Simulation summary

Crystal; Space group; Method; Remark; Result; observed
CoNiAl2; Pmn21; DFT-PBEsol; -; "density 6.031 g/cm³; mean distance to the nearest neighbour 2.425 Å; lattice constant a 4.054 Å; lattice constant b 4.736 Å; lattice constant c 4.921 Å; mean distance from the Al site to its 8 nearest neighbours 2.515 Å"; -
MnS2; Pnnm; rev-vdW-DF2; not the ground state; "density 4.746 g/cm³; mean distance to the nearest neighbour 2.233 Å; lattice constant a 4.673 Å; lattice constant b 5.534 Å; lattice constant c 3.222 Å; shortest distance from Mn to another atom 2.233 Å"; MnS2 (hauerite, Pa-3): density 3.4816 g/cm³ (X-ray)
RuFeS4; P2/m; DFT (LDA); -; "density 5.731 g/cm³; mean distance to the nearest neighbour 2.219 Å; lattice constant a 4.427 Å; lattice constant b 3.430 Å; lattice constant c 5.441 Å; β of the conventional cell 90.08 °"; -
B2 TiRu; Pm-3m; DFT-PBE; -; "density 8.445 g/cm³; mean distance to the nearest neighbour 2.669 Å; lattice constant a 3.082 Å; mean distance from the Ti site to its 8 nearest neighbours 2.669 Å"; a = 3.06 Å (CsCl type)
TiMo3N4; P2/m; DFT-PBE; -; "density 8.157 g/cm³; mean distance to the nearest neighbour 2.157 Å; lattice constant a 4.944 Å; lattice constant b 2.862 Å; lattice constant c 5.637 Å; β of the conventional cell 90.12 °"; -
Zn2SnSiO6; R3; DFT-PBEsol; -; "density 6.284 g/cm³; mean distance to the nearest neighbour 1.867 Å; lattice constant a 5.076 Å; lattice constant c 13.27 Å; mean distance from the Si site to its 6 nearest neighbours 1.814 Å"; -
Ga2Al2Sb3As; Amm2; DFT-PBE; -; "density 4.635 g/cm³; mean distance to the nearest neighbour 2.579 Å; lattice constant a 8.641 Å; lattice constant b 8.634 Å; lattice constant c 12.17 Å"; -
wurtzite BP; -; DFT (r2SCAN); -; "density 2.981 g/cm³; mean distance to the nearest neighbour 1.957 Å; lattice constant a 3.188 Å; lattice constant c 5.290 Å; mean distance from the B site to its 4 nearest neighbours 1.963 Å"; BP (sphalerite, F-43m): density 2.9 g/cm³ (low-temperature form)
In3B5Sb8; P3m1; PBE+D3(BJ); -; "density 6.720 g/cm³; mean distance to the nearest neighbour 2.389 Å; lattice constant a 3.621 Å; lattice constant c 29.87 Å; mean distance from the In site to its first shell of neighbours 3.045 Å"; -
wurtzite MgO; P63mc; DFT-PBE; -; "density 2.756 g/cm³; mean distance to the nearest neighbour 1.990 Å; lattice constant a 3.312 Å; lattice constant c 5.112 Å; shortest distance from Mg to another atom 1.990 Å"; MgO (periclase, Fm-3m): density 3.5 g/cm³
YInGa2O6; R3; DFT-PBEsol; -; "density 6.321 g/cm³; mean distance to the nearest neighbour 2.001 Å; lattice constant a 5.286 Å; lattice constant c 14.30 Å; mean distance from the Y site to its 6 nearest neighbours 2.268 Å"; -
Cd3P2; Pn-3m; DFT (r2SCAN); -; "density 5.574 g/cm³; mean distance to the nearest neighbour 2.683 Å; lattice constant a 6.196 Å; mean distance from the Cd site to its 4 nearest neighbours 2.683 Å"; "a = 6.06 Å (diffraction); Cd3P2 (tetragonal Zn3P2 type, P42/nmc): density 5.6 g/cm³ (X-ray)"
BiSbSe2Te; R3m; PBE+D3(BJ); -; "density 7.105 g/cm³; mean distance to the nearest neighbour 2.939 Å; lattice constant a 4.161 Å; lattice constant c 28.82 Å; mean distance from the Bi site to its 6 nearest neighbours 3.056 Å"; a = 4.16, c = 29.41 Å (powder XRD of crushed crystals)
PtS2; P-3m1; PBE+D3(BJ); -; "density 8.336 g/cm³; mean distance to the nearest neighbour 2.396 Å; lattice constant a 3.584 Å; lattice constant c 4.641 Å; mean distance from the S site to its 3 nearest neighbours 2.396 Å"; density 7.83 g/cm³, a = 3.55, c = 5.03 Å (CdI2 type (C6))
Fe13Mn3; P4/mmm; DFT-PBEsol; -; "density 8.600 g/cm³; mean distance to the nearest neighbour 2.405 Å; lattice constant a 5.577 Å; lattice constant c 5.530 Å; mean distance from the Mn site to its 8 nearest neighbours 2.406 Å"; -
LiRuCd2; Fm-3m; DFT-PBE; -; "density 8.063 g/cm³; mean distance to the nearest neighbour 2.813 Å; lattice constant a 6.497 Å; mean distance from the Cd site to its 8 nearest neighbours 2.813 Å"; -
BiSc3N4; C2/m; DFT-PBEsol; -; "density 6.627 g/cm³; mean distance to the nearest neighbour 2.223 Å; lattice constant a 10.88 Å; lattice constant b 3.252 Å; lattice constant c 5.755 Å; β of the conventional cell 100.4 °"; -
NiPtAgAl; P4mm; DFT-PBE; -; "density 11.16 g/cm³; lattice constant a 2.971 Å; mean distance from the Ni site to its 12 nearest neighbours 2.674 Å"; -
ZrAgGe; I4/mmm; DFT-PBEsol; -; "density 8.390 g/cm³; mean distance to the nearest neighbour 2.724 Å; lattice constant a 3.876 Å; lattice constant c 14.32 Å; mean distance from the Zr site to its 5 nearest neighbours 2.771 Å"; -
SbGaN2; P-4m2; DFT (LDA); -; "density 6.436 g/cm³; mean distance to the nearest neighbour 2.030 Å; lattice constant a 3.303 Å; lattice constant c 5.191 Å; mean distance from the Sb site to its 4 nearest neighbours 2.272 Å"; -
RuCoSi2; P21; DFT-PBEsol; -; "density 7.558 g/cm³; mean distance to the nearest neighbour 2.324 Å; lattice constant a 4.560 Å; lattice constant b 4.560 Å; lattice constant c 4.567 Å; β of the conventional cell 90.21 °"; -
Hf2Au3Al3; Amm2; DFT-PBEsol; -; "density 12.34 g/cm³; mean distance to the nearest neighbour 2.778 Å; lattice constant a 4.659 Å; lattice constant b 5.996 Å; lattice constant c 9.916 Å; mean distance from the Al site to its 12 nearest neighbours 2.897 Å"; -
IrCoAl2; P4/mmm; DFT-PBE; -; "density 9.973 g/cm³; mean distance to the nearest neighbour 2.522 Å; lattice constant a 2.949 Å; lattice constant c 5.840 Å; mean distance from the Co site to its 8 nearest neighbours 2.497 Å"; -
TiGeSiN4; Pm; DFT-PBEsol; -; "density 3.993 g/cm³; mean distance to the nearest neighbour 1.798 Å; lattice constant a 7.913 Å; lattice constant b 3.063 Å; lattice constant c 7.930 Å; β of the conventional cell 117.7 °"; -